Hg3Te2I2 (C2/c): theory against experiment

Band gap
- calculated, DFT-HSE06: 2.24 eV
- calculated, r2SCAN+rVV10: 1.77 eV
- measured: 2.1 eV (monoclinic)
- measured: 1.93 eV

Density
- calculated, r2SCAN+rVV10: 7.47 g/cm³
- measured: 7.508 g/cm³ (monoclinic, calculated from X-ray cell)

Volume
- calculated, r2SCAN+rVV10: 35.3 Å³/atom
- measured: 34.77 Å³/atom (diffraction)